First-principles data

Within DFT-PBEsol, Ta2BP (P63/mmc, no. 194) is found to have a DOS within ~0.2 eV of EF of 0.222 states/eV per atom, a VRH shear modulus G of 158.5 GPa, a VRH Young's modulus of 388.6 GPa, an elastic modulus C11 of 381.0 GPa, an elastic modulus C12 of 134.4 GPa and an elastic modulus C13 of 166.9 GPa. Na3LuCl6 (R3, no. 146) was studied in PET-MAD-S 1.6+D3(BJ) (machine-learned potential), where its elastic modulus C44 equals 12.71 GPa, its Poisson's ratio νH in the Hill approximation equals 0.313, its aggregate compressional wave velocity VP equals 3.464 km/s, its isotropic aggregate VS equals 1.806 km/s and its Debye temperature derived from elastic moduli equals 206.4 K. Within DFT-r2SCAN, L-Mg2NF (P = 20 GPa) is found to have a wavenumber of the lowest-lying optical phonon at the Brillouin zone centre (negative if imaginary) of 125.9 cm^-1, a lattice thermal conductivity (κxx + κyy + κzz)/3 at 300 K of 24.89 W m-1 K-1, a phonon thermal conductivity perpendicular to the c-axis at 300 K of 29.89 W m-1 K-1, a lattice contribution to the c-axis thermal conductivity at 300 K of 14.90 W m-1 K-1 and a mean κ_lat of the monoisotopic crystal at T = 300 K of 25.81 W m-1 K-1. Within PBEsol0, Be4CdZn3Se8 (P3m1, no. 156) is found to have a theoretical VBM–CBM gap of 3.1 eV. HfNi2Ge (P63/mmc, no. 194) was studied in MACE-MPA-0 (machine-learned potential) (remark: without LO-TO splitting), where its highest Γ-point phonon frequency equals 242 cm^-1. trigonal BaSi2 (P-3m1) (+3.6% shear strain between [0001] and [1-100]) was studied in DFT-PBEsol, where its DOS within ~0.2 eV of EF equals 0.381 states/eV per atom, its ⟨vF⟩ equals 5.726 10⁵ m/s, its free-carrier plasma energy averaged over all directions equals 4.111 eV, its ρ × λ (directional average) equals 20.20 10⁻¹⁶ Ω m², its energy difference ΔE with respect to the unstrained lattice equals 5.176 meV per atom and its shear stress equals 1.886 GPa. Within DFT-HSE06, PdAuIn2 (Fm-3m) (on the lattice of PdNiIn2) is found to have a theoretical VBM–CBM gap of 0.0 eV. Within PET-OMAD-S (machine-learned potential), La2Lu2PSbBi2 (P2/m) is found to have a formation energy of -0.9 eV atom⁻¹. Within SevenNet-l3i5 (machine-learned potential), Ba4Sb3AsO14 (C2/m) is found to have a mean atomic volume of 15 Å^3/atom. Within DFT-r2SCAN, InB4N3P2 (Cm, no. 8) is found to have a formation energy of -0.3 eV atom⁻¹. BaPdAlGa (R3m, no. 160) was studied in DFT-PBEsol (remark: without LO-TO splitting), where its highest Γ-point phonon frequency equals 255 cm^-1. CaLa2SiO6 (R-3, no. 148) was studied in EV93, where its average high-frequency dielectric constant equals 4.585, its n∞ (orientational average) equals 2.141 and its birefringence Δn (ne − no) equals -0.053. LaZr5Al4 (P4/mmm, no. 123) was studied in DFT-PBEsol, where its theoretical density equals 5.777 g cm⁻³, its nearest-neighbor distance averaged over all atoms equals 2.960 Å, its lattice parameter a equals 3.052 Å, its cell length c equals 21.69 Å and its mean first-shell distance at the Zr site equals 2.956 Å. Within DFT-PBEsol, MgTiO3 (Cmc21, no. 36) is found to have a mean atomic volume of 10 Å^3/atom. Experiment gives MgTiO3 (R-3) a volume of 10.25 Å³/atom (diffraction). Within DFT-HSE06, K2OsO2Br2Cl2 (Fmmm) is found to have a formation energy of -1.3 eV atom⁻¹. beta-GaS was studied in vdW-DF3-opt2, where its theoretical VBM–CBM gap equals 1.5 eV. In the lab, it shows a band gap of 2.5 eV. Within DFT-r2SCAN, AuCuGa2O4 (P-6m2, no. 187) is found to have a direction-averaged hole mass mh (harmonic mean) of 0.469 m_e. Within DFT-HSE06, BaSr2TiSn2O9 (P3m1) is found to have a formation energy of -2.6 eV atom⁻¹. Mg3ZnO4 (C2/m, no. 12) (biaxial ε∥ = -1.6%, (010) plane) was studied in PET-OMat-S (machine-learned potential), where its energy difference ΔE with respect to the unstrained lattice equals 5.454 meV per atom and its mean in-plane stress (negative in compression) equals -5.756 GPa. Sc4Au3Tl (R-3m, no. 166) (P = 3 GPa) was studied in DFT-r2SCAN, where its wavenumber of the lowest-lying optical phonon at the Brillouin zone centre (negative if imaginary) equals 22.81 cm^-1. Within PET-OMat-S (machine-learned potential), Ni3CuAl2 (P3m1) is found to have a wavenumber of the lowest-lying optical phonon at the Brillouin zone centre (negative if imaginary) of 71.56 cm^-1. Within DFT-r2SCAN, SrNiSeO6 (P312) is found to have a mean atomic volume of 12 Å^3/atom. Within vdW-DF2, fluorite-type LuH2 (Fm-3m) is found to have a DOS within ~0.2 eV of EF of 0.213 states/eV per atom, a ⟨vF⟩ of 6.687 10⁵ m/s, a free-carrier plasma energy averaged over all directions of 4.816 eV and a ρ × λ (directional average) of 14.55 10⁻¹⁶ Ω m². Ca3GaO (Pm-3m, no. 221) was studied in DFT-r2SCAN, where its lattice parameter a equals 4.769 Å, its theoretical density equals 3.153 g cm⁻³, its nearest-neighbor distance averaged over all atoms equals 2.582 Å and its average distance d_avg from Ca to the 2 nearest atoms equals 2.384 Å.